Computed values

- monoclinic Ta2MoN5 in C2/m, #12: r2SCAN wavenumber of the lowest optical phonon at the Γ point -94 cm⁻¹, frequency of the highest optical mode at q = 0 neglecting LO–TO splitting 899 cm⁻¹
- FeSi-type cobalt monosilicide: r2SCAN wavenumber of the lowest optical phonon at the Γ point 205 cm⁻¹, frequency of the highest optical mode at q = 0 neglecting LO–TO splitting 441 cm⁻¹ [observed: highest zone-centre phonon 423.4 cm⁻¹ (B20 cubic, single crystal, 40 K, inelastic neutron scattering)]
- rhombohedral Ca3Pm3TlSnN2 in R-3m, #166: r2SCAN+rVV10 wavenumber of the lowest optical phonon at the Γ point -33 cm⁻¹, frequency of the highest optical mode at q = 0 neglecting LO–TO splitting 437 cm⁻¹